Simulation summary

formula, space group, case, measured, theory, remark, result
Ag1 Bi1 K2, Cmcm, -0.75% [100] uniaxial strain, -, HSE06@PBE, -, computed Eg (direct) 1.484 eV
sodium monoxide (Na2O), Pn-3m, -, -, WC, -, lowest zone-center optical phonon frequency (negative if imaginary) -28.49 cm⁻¹
IrNi7Si8, Cm, +1% biaxial strain in the (001) plane, -, DFT (PBEsol), -, computed bandgap 0.0 eV
Si4 V1 W1, Cmmm, +1% [100] uniaxial strain, -, DFT (PBEsol), -, average volume per atom 13 Å³ per atom
PbS, -, sheet, -, HSE06@PBE, -, E_vac − E_VBM 4.7 eV
strontium orthoplumbate (Sr2PbO4), I4/mmm, under 4 GPa, "Sr2PbO4 (Pbam): optical gap = 1.75 eV (roughly, at room temperature, by diffuse reflectance, on a powder)", HSE06@PBE, -, computed Eg (direct) 3.193 eV
SrPtSb, P-6m2, "+1.5% biaxial strain in the (0001) plane, other dimensions held", -, PET-OMat-S (machine-learned potential), -, lowest zone-center optical phonon frequency (negative if imaginary) 46.22 cm⁻¹
plumbous bromide (PbBr2), Cmce, biaxially strained by -1% in the (001) plane, "unstrained PbBr2 (Pnma): band gap = 4.1 eV (8 K, two-photon excitation spectroscopy)", hybrid DFT (HSE06), -, computed Eg (direct) 3.292 eV
YNi2Ge2, I4/mmm, -, -, DFT (PBE), -, lowest zone-center optical phonon frequency (negative if imaginary) 66.73 cm⁻¹
TaVCN, Pmm2, -1.5% uniaxial strain along [100], -, DFT (r2SCAN), -, density of states within about 0.2 eV of the Fermi energy 0.635 states/eV per atom; E(ε) − E(0) 5.626 meV atom⁻¹; uniaxial tensile stress (negative in compression) -12.04 GPa
Cu6ZnGe, P-6m2, -1% uniaxial strain along [0001], -, DFT (PBEsol), -, a 5.162 Å; c-axis lattice parameter 4.140 Å; ρ 9.026 g/cc; mean distance to the closest neighbouring atom 2.547 Å; minimum first-shell coordination distance d_min of Ge 2.560 Å; longest Ge bond length in the first coordination shell 2.581 Å
Cr1 N3 Nb1 Ti1, P3m1, -, -, PET-OMat-S (machine-learned potential), -, G_Hill 122.0 GPa; E_VRH 314.0 GPa; elastic constant C11 429.6 GPa; elastic constant C12 163.2 GPa; elastic constant C13 172.2 GPa; elastic constant C33 344.0 GPa
Hf1 S4 Zr1, P2/m, biaxially strained by -1% in the (100) plane, -, PBE+D3(BJ), doubtful, one-third of the trace of the high-frequency dielectric tensor 9.975; n∞ (orientational average) 3.158
lithium hexafluoroaurate (LiAuF6), R-3, "+1.6% (0001) biaxial strain, out-of-plane dimension fixed", -, DFT (r2SCAN), -, "E(ε) − E(0) 0.882 meV atom⁻¹; average in-plane normal stress (+ tensile, − compressive) 0.673 GPa"
calcium hydride bromide (CaHBr), -, ultrathin sheet, -, PBE0@PBE, -, E_vac − E_VBM 7.7 eV
MnTi2S2Se2, C2/m, -, -, DFT (PBEsol), -, DOS(EF) 0.485 states/eV per atom; spin polarisation near the Fermi level -37.56 %; largest atomic spin magnetic moment 3.260 μB
Ba2 Cr1 Hf1 O6, P4/mmm, -, -, DFT (LDA), -, density of states within about 0.2 eV of the Fermi energy 0.392 states/eV per atom; spin polarisation near the Fermi level 99.70 %; largest atomic spin magnetic moment 1.617 μB
Hf1 S4 Ti1, Pc, -, -, PW91, -, computed Eg (direct) 0.607 eV
β-cobalt monoaluminide, -, -, "a = 2.855 Å (CsCl type), density = 6.07 g/cm³ (pycnometric)", DFT (PBEsol), -, a 2.823 Å; ρ 6.343 g/cc; mean distance to the closest neighbouring atom 2.445 Å; minimum first-shell coordination distance d_min of Al 2.445 Å; longest Al bond length in the first coordination shell 2.445 Å
Pb6 S7 Sn1, R-3m, under 4.5 GPa, -, hybrid DFT (HSE06), -, computed bandgap 0.4 eV
Mo1 Nb1 S4, Cmmm, -, -, DFT (PBEsol), -, E_form -0.8 eV per atom
t-elemental selenium, -, -, "C33 = 74.1 GPa, C44 = 14.9 GPa (hexagonal, single crystal, 300 K), Poisson's ratio = 0.27 (trigonal, isotropic value calculated from elastic data), longitudinal speed of sound = 3350 m/s (293 K), Debye temperature = 150 K (hexagonal, determined at low temperature); Se (amorphous): transverse speed of sound = 0.96 km/s (290 K)", DFT (PBEsol), doubtful: it relaxed to a cell whose proportions differ from the given one's by over 8%, elastic constant C33 103.2 GPa; elastic constant C44 38.29 GPa; Voigt-Reuss-Hill Poisson ratio ν_VRH 0.224; isotropic aggregate VP 3.188 km s⁻¹; polycrystalline transverse sound velocity 1.902 km s⁻¹; Debye temperature (elastic) 217.2 K
C1 N2 Nb2 Ta1, C2, biaxially strained by +3.6% in the (100) plane, -, SCAN, "doubtful: the k-mesh, or the interpolation on it, may be too coarse", density of states within about 0.2 eV of the Fermi energy 0.432 states/eV per atom
Li1 P4 Ru6, P-6m2, -, -, SevenNet-0 (machine-learned potential), doubtful: it relaxed to a cell whose proportions differ from the given one's by over 8%, lowest zone-center optical phonon frequency (negative if imaginary) 42.87 cm⁻¹